Simulation summary

Compound, Space group, System, Method, Remark, Result, lab value
TiNbO4, Cmmm, "(100) surface, 6.6 Å film", DFT (PBEsol), -, "near-Fermi-level density of states (DOS, window half-width ≈ 0.2 eV) 0.459 states/eV per atom", -
cobalt dichloride, -, "neutral antisite Co on the Cl sublattice (CoCl) in a sheet, supercell of 36 atoms, under chlorine-rich conditions", DFT (PBE), -, energy of formation 5.41 eV, -
MgZnO2, C2/m, -, DFT (PBEsol), -, calculated largest energy gap near the Fermi level 2.141 eV; calculated HOMO-LUMO gap 2.141 eV, "MgZnO2 (alloy, P63mc): band gap = 4.5 eV (film)"
NiPt, R-3m, "(10-10) surface, 4.7 Å film", DFT (PBE), -, specific surface energy 1.87 J m⁻², -
Mg2Zn2Te3Se, R3m, -, PW91, doubtful: it includes the strain energy of another functional's geometry, mixing energy relative to MgZnSe2 and MgZnTe2 in the R3m structure 42.52 meV atom⁻¹, -
In4GaP4As(010) surface, Cm, film thickness 4.1 Å, DFT (PBEsol), -, calculated E_g 1.65 eV, -
InAlO3(100) surface, C2/m, film thickness 18.9 Å, DFT (PBEsol), -, nearest-neighbor distance averaged over all atoms 1.847 Å; film thickness (nucleus to nucleus) 16.76 Å; shortest interatomic distance 1.752 Å, -
barium disulfide, C2/c, -, MS2, doubtful: it includes the strain energy of another functional's geometry, enthalpy of formation -1.61 eV/atom, -
CdZnTe2, P3m1, -, DFT (PBE), -, lattice parameter along the a axis 4.510 Å; lattice parameter c 7.457 Å; density 5.475 g/cc; nearest-neighbor distance averaged over all atoms 2.729 Å; shortest interatomic distance 2.681 Å, -
Ni2GeSi, Pmn21, -, revPBE, -, "near-Fermi-level density of states (DOS, window half-width ≈ 0.2 eV) 0.311 states/eV per atom", -
CoFe, -, "(110) film, about 12 Å thick", DFT (PBE), -, net magnetization 2.20 μ_B/atom, -
cesium monosilicide, Cmcm, -, DFT (PBEsol), -, calculated E_g 0.00 eV, -
H2Al2SO3, -, atomically thin sheet, vdW-DF-C09, doubtful, conduction band minimum below the vacuum level 0.99 eV, -
Sn2Ge4Se3Te3, Cm, "(010) surface, 6.3 Å film", DFT (PBE), doubtful: it includes the strain energy of another functional's geometry, specific surface energy 0.29 J m⁻², -
HfTiN2(110) surface, P4/mmm, film thickness 8.8 Å, DFT-LDA, doubtful: it includes the strain energy of another functional's geometry, specific surface energy 1.76 J m⁻², -
CrSnO4, Cmmm, -, PBEsol+U, -, largest local spin magnetic moment μ_spin 2.342 Bohr magnetons, -
Hf2SSeTe2, Cm, "atomically thin sheet, 1 layer thick", rev-vdW-DF2, doubtful: it includes the strain energy of another functional's geometry, enthalpy of formation -1.13 eV/atom, -
Ga2SeS, P3m1, "sheet, 1 layer", HSE06@PBE, doubtful, conduction band minimum below the vacuum level 3.28 eV, -
SnPb2Ge3, I-4m2, "neutral Pb monovacancy (VPb), 30-atom cell, μ_i = μ_i(pure element)", r²SCAN+SOC, doubtful: it includes the strain energy of another functional's geometry, energy of formation 2.13 eV, -
NbSeTe, P63mc, "atomically thin sheet, 1 layer thick", PBE+D3(BJ), -, nearest-neighbor distance averaged over all atoms 2.660 Å; thickness t measured between outermost atomic centres 3.517 Å; lattice parameter along the a axis 3.533 Å, -
L10 NiPd(110) surface, -, film thickness 5.7 Å, DFT (PBEsol), -, net magnetization 0.56 μ_B/atom, -
AuCuSn2, Pnnm, "(001) surface, 8.8 Å film", MACE-MPA-0 (machine-learned potential), -, specific surface energy 0.62 J m⁻², -
Mo, Im-3m, "Mn substituting for Mo, 1 in 32", r2SCAN meta-GGA, -, "near-Fermi-level density of states (DOS, window half-width ≈ 0.4 eV) 0.593 states/eV per atom; spin polarisation in the vicinity of the Fermi level 6.56 %; total magnetic moment per cell 3.242 Bohr magnetons; largest local spin magnetic moment μ_spin 3.413 Bohr magnetons", -
CoNiAl2, P21, -, PET-OMat-S (machine-learned potential), -, B_0 154 GPa, -